DFT results

1. orthorhombic BiTaO₄ (bismuth tantalate) in Pnna, No. 52: r2SCAN+rVV10 V/N 13.7 Å³ per atom [experiment: volume = 13.72 Å³/atom (diffraction)]
2. cubic MnGa₄ in Im-3m, No. 229: PBE0 V/N 17.9 Å³ per atom
3. hexagonal Cr₂GaC (chromium gallium carbide) in P6₃/mmc, No. 194: revPBE spin magnetic moment μS on the chromium atom 0.81 μB
4. cotunnite-type strontium hydride in Pnma, No. 62: HSEsol V/N 14.3 Å³ per atom [experiment: volume = 14.93 Å³/atom (293 K, diffraction)]